Calculated properties

crystal  symmetry  case  theory  theoretical band gap [eV]  experiment
YCI  -  two-dimensional (2D) nanosheet, strained +2.4% along both in-plane axes  revPBE  0.0  -
ScInN2  P3m1  at the lattice parameters of InGaN2  DFT-HSE06  2.7  -
SnZrS2Se2  -  two-dimensional (2D) nanosheet  DFT-HSE06  0.2  -
cubic TiSnO3  Pm-3m  at the lattice parameters of PbTiO3  DFT-HSE06  2.0  unstrained TiSnO3 (R-3): band gap 1.82 eV (powder, diffuse reflectance)
MgSn3Cd2O6  P4mm  -  DFT (LDA)  0.5  -
PbO  -  sheet, +2.4% uniaxial strain in its plane, at right angles to a shortest lattice vector, other dimensions held  DFT-PBE  2.8  -
AlW4Mo2Ta  P4/mmm  -  DFT-r2SCAN  0.0  -
A15 Nb3Al  Pm-3n  -  revPBE  0.0  band gap 0 eV (a metal, no gap)